Crystal & Symmetry & System & Functional & Result & experiment \\
\hline
orthorhombic AuCs$_2$Cl & Cmcm, no. 63 & -1.2% biaxial strain in the (001) plane & DFT-r2SCAN & cell volume per atom 41.6 Å³/atom & - \\
orthorhombic HgCd$_2$MgSe$_4$ & Amm2, no. 38 & - & DFT-PBEsol & conduction-band effective mass 0.04 m₀ & - \\
InAlPAs & P3m1 & at 2 GPa & DFT-PBEsol & cell volume per atom 23.5 Å³/atom & - \\
rhombohedral In$_4$Se$_3$S & R3m, no. 160 & at 1.5 GPa & r²SCAN+D3(BJ) & ΔV/V$_0$ -4.664 % & - \\
cubic CoNbSi & F$\bar{4}$3m, no. 216 & +4.5% uniaxial strain along [111] & BEEF-vdW & cell volume per atom 15.2 Å³/atom & - \\
hexagonal TiScN & P$\bar{6}$m2, no. 187 & - & DFT-HSE06 & elastic tensor component C$_{33}$ 281.2 GPa; elastic tensor component C$_{44}$ 61.97 GPa; ν$_H$ 0.220; polycrystalline longitudinal sound velocity 7.877 km/s; aggregate shear-wave velocity V$_S$ 4.717 km/s; θ$_D$ from elastic constants 648.4 K & - \\
PbCl2-type tin(II) chloride & - & - & DFT-HSE06 & theoretical energy gap 3.98 eV & band gap 3.9 eV (300 K, diffuse reflectance) \\
tetragonal sodium metagallate (NaGaO$_2$) & I$\bar{4}$2d, no. 122 & - & DFT-r2SCAN & mass per unit volume 4.024 g cm⁻³; ⟨d$_{NN}$⟩ 1.971 angstrom; unit-cell parameter a 5.176 angstrom; c-axis lattice parameter 7.685 angstrom; avg. NN distance at the Na site (4 neighbors) 2.320 angstrom & NaGaO2 (β-NaFeO2 type, Pna21): density 3.91 g/cm³ \\
TiC & I4/mmm & - & DFT-r2SCAN & D(E) averaged from about 0.4 eV below to about 0.4 eV above E$_F$ 0.138 states/eV per atom; maximum phonon frequency at Γ (simulation cell) 607.0 cm-1 & - \\
cubic barium aluminum niobate (Ba$_2$AlNbO$_6$) & Fm$\bar{3}$m, no. 225 & - & LDA (VWN) & theoretical min. direct gap 3.024 eV & - \\
tetragonal Ca$_4$SbAs & P4/mmm, no. 123 & - & DFT (LDA) & D(E) averaged from about 0.2 eV below to about 0.2 eV above E$_F$ 0.479 states/eV per atom & - \\
Ti6ZnAs2 & P-62m & - & r²SCAN+SOC & theoretical energy gap 0.00 eV & - \\
tetragonal Al$_4$Ni$_5$Sc & P4/mmm, no. 123 & - & HISS+SOC & cell volume per atom 12.4 Å³/atom & - \\
orthorhombic Au$_2$CaSrP$_2$ & Imm2, no. 44 & - & DFT (LDA) & cell volume per atom 20.8 Å³/atom & - \\
hexagonal Au$_2$TiMg & P6$_3$/mmc, no. 194 & - & DFT-PBEsol & compression modulus 125 GPa & - \\
SrAuZn & Imma & - & MS-B86bl & D(E) averaged from about 0.2 eV below to about 0.2 eV above E$_F$ 0.587 states/eV per atom & - \\